First-principles data

Crystal, Space group, System, Method, Remark, Maximum spin magnetic moment on a single atom [Bohr magnetons], experimental value
NbTiO4, "F222, No. 22", -, PBE, -, 0.413, -
SiO2, "I41/amd, No. 141", "N substituting for O, N doping level: 5%", PBE, doubtful, 0.285, -
TiNi4SiO8, "F-43m, No. 216", -, r²SCAN+rVV10, -, 1.631, -
Ba2PCl, "R-3m, No. 166", "neutral antisite P on the Cl sublattice, supercell of 28 atoms", LDA, doubtful, 0.206, -
Zr2GeSiO8, I-4, "Ta substituting for Zr (site 1 of 2), 1 in 4", PBEsol, doubtful, 0.673, -
CrLi3O4, "Pmn21, No. 31", "F substituting for O (site 2 of 3), F doping level: 6.25%", AM05, -, 1.656, -
Co3Li4OF8, "Cm, No. 8", -, PBEsol+U, -, 2.720, -
alpha-TiCl3, R-3, "sheet, 2 layers", r²SCAN+rVV10, -, 0.879, -
CrLuO3, "Pnma, No. 62", "(1 0 0) face, film 8.2 angstroms in thickness", PBEsol, not the ground state, 2.267, -
SnMnAs2O8, "C2/m, No. 12", -, PBE, -, 4.431, -
VOCl, "Pmmn, No. 59", at a (001) biaxial strain of +1.5%, vdW-DF-C09, -, 1.919, "VOCl (Pmmn): ordered moment = 1.3 μB (for V, roughly, at 2 K, by neutron diffraction, on a powder)"
NiGa2S4, -, sheet, PBE, -, 1.293, -
SrEuTi2O6, Fm-3m, -, PBEsol+U, -, 6.797, -
MnNbC, "Pnc2, No. 30", -, HSE06, -, 3.060, -
CrBr3, R-3, "sheet, 2 layers", LAK, -, 3.032, -
PtMnSe2S2, -, freestanding sheet, HSEsol, -, 3.590, -